Calculated properties

GeSiCSn (I212121) by HSEsol -> calculated energy band gap 0.9 eV
zinc telluride (P6422, #181) by WC -> V/N 26 Å^3/atom; vs observed: ZnTe (F-43m): volume = 28.08 Å³/atom (diffraction)
Li2Ba2BiSb (Imma), -1% biaxial strain in the (001) plane by DFT-r2SCAN -> E(ε) − E(0) 1.435 meV atom⁻¹, average in-plane stress (tensile positive) -0.629 GPa
Hf3SSe3Te2 (Cm), +1.6% biaxial strain in the (100) plane by r²SCAN+D3(BJ) -> calculated minimum direct band gap 0.594 eV
SrSbO3 (C2/m, #12) by SevenNet-l3i5 (machine-learned potential) -> V/N 15 Å^3/atom
B3P2As (Pmm2, #25), under an applied pressure of 16 GPa by DFT-HSE06 -> calculated minimum direct band gap 1.932 eV
C3Si (Pmma, #51), ε_biax = +3% in the (001) plane by DFT-r2SCAN -> calculated energy band gap 0.9 eV
SnPt4S7Se3 (P3m1, #156), under an applied pressure of 3 GPa by rev-vdW-DF2 -> V/N 19 Å^3/atom